Calculated properties

Measurements on CoPt (P4/mmm) find an ordered moment of 1.7 μB (powder, for Co, neutron diffraction). We ran PBE on CoPt in Pm-3m, #221 and found that its near-Fermi-level density of states (DOS, window half-width ≈ 0.2 eV) is 1.611 states/eV per atom, its spin polarisation near the Fermi level is -83.11 % and its largest local magnetic moment (spin contribution) is 1.933 Bohr magnetons.
When Si₄C₃Ge in Pm, #6 (+1% (001) biaxial strain) is calculated with PBEsol, the longest center-to-vertex distance in the Si coordination polyhedron is 2.291 Å and the ε_⊥ (normal to the (001) plane) is -0.700 %.